r²SCAN+rVV10 run on PbAs (space group C2/m) finished: mean atomic volume = 30.0 Å^3/atom
r²SCAN run on monoclinic SnCdPb2Se2S2 (space group Pm), biaxially strained by -1.6% in the (100) plane finished: mean atomic volume = 25.4 Å^3/atom
TM run on tetragonal ordered Ta1.5Nb0.5Mo (space group I4/mmm), I4/mmm chemical order, 56% hetero-pairs finished: mean atomic volume = 17.0 Å^3/atom
r²SCAN+SOC run on trigonal Fr3HCl2 (space group P-3m1) finished: mean atomic volume = 42.1 Å^3/atom
AM05 run on MgZnSSe (space group R3m), +1% biaxial strain in the (10-10) plane finished: mean atomic volume = 23.1 Å^3/atom
r²SCAN run on monoclinic KRbGe2H6 (space group Pm) finished: mean atomic volume = 17.9 Å^3/atom
r²SCAN run on hexagonal Zr2S (space group P63/mmc), under 2.5 GPa finished: mean atomic volume = 20.0 Å^3/atom
SOGGA11 run on Sc3ZrPt2 (space group P4/mmm) finished: mean atomic volume = 20.2 Å^3/atom
EAM (force field) run on L1₁-ordered CuPt finished: mean atomic volume = 12.8 Å^3/atom
vdW-DF2 run on Y3Hg2Al7 (space group R-3m) finished: mean atomic volume = 21.6 Å^3/atom
r²SCAN+rVV10 run on rhombohedral VCl3 (space group R-3) finished: mean atomic volume = 22.2 Å^3/atom [measured: volume = 22.62 Å³/atom (diffraction)]
optB88-vdW run on IrCuAl2 (space group Cmme), at 6 GPa finished: mean atomic volume = 13.4 Å^3/atom